Calculated properties

- Al<sub>4</sub>N<sub>2</sub>PSb (space group Cm, #8): DFT-HSE06 calculated band gap 0.00 eV
- Cu<sub>2</sub>InGaSe<sub>4</sub> (space group I-4, #82): DFT-PBEsol static dielectric constant 11.8
- TiAu<sub>4</sub>Zn<sub>3</sub> (space group P4/mmm, #123): r²SCAN+SOC formation energy -0.29 eV per atom
- AgInTe<sub>2</sub>O<sub>8</sub> (space group C2/m, #12), +3% biaxial (001) strain at constant perpendicular cell length: DFT-PBEsol lowest optical phonon at the zone centre (negative if imaginary) 45.58 cm⁻¹
- Au<sub>3</sub>Cu (space group P4/mmm, #123): rev-vdW-DF2 volume 16.1 Å³ per atom [experimental value: Au3Cu (Pm-3m): volume = 15.58 Å³/atom (diffraction)]
- NaGaO<sub>2</sub> (space group R-3m, #166): B3LYP calculated band gap 2.92 eV
- As<sub>2</sub>O<sub>3</sub> (space group P31c, #159), P = 7.5 GPa: DFT-r2SCAN static dielectric constant 12.3 [experimental value: As2O3 (senarmontite type, Fd-3m) at ambient pressure: static permittivity = 3.3]
- InGaO3 (space group R32): DFT-r2SCAN lowest optical phonon at the zone centre (negative if imaginary) 134.3 cm⁻¹, mean lattice thermal conductivity at 300 K 9.014 W/(m K), lattice thermal conductivity across the c axis at 300 K 9.267 W/(m K), lattice thermal conductivity along the c axis at 300 K 8.508 W/(m K), mean lattice thermal conductivity at 300 K with a single isotope of each element 9.035 W/(m K)
- La<sub>2</sub>AgAl<sub>7</sub> (space group P-4m2, #115): rev-vdW-DF2 volume 21.0 Å³ per atom
- Rb2ZnGeSe4 (space group I-42m): DFT (LDA) hole mass (harmonic mean over directions) 0.534 m_e
- Ca<sub>2</sub>Ga<sub>4</sub>SO<sub>7</sub> (space group R3m, #160): SevenNet-0 (machine-learned potential) lowest optical phonon at the zone centre (negative if imaginary) -50.22 cm⁻¹
- TiMo<sub>2</sub> (space group Fmmm, #69): DFT-PBEsol volume 15.4 Å³ per atom
- AgZnInTe<sub>2</sub>Se (space group P1, #1): HISS mean electron effective mass 0.12 electron masses
- BaLa2Ag3 (space group P4/mmm): mBEEF formation energy -0.33 eV per atom
- Cd<sub>4</sub>Bi<sub>6</sub>O<sub>13</sub> (space group Amm2, #38): DFT-r2SCAN volume 15.9 Å³ per atom
- NbNi<sub>4</sub> (space group I4/m, #87): DFT-HSE06 calculated band gap 0.00 eV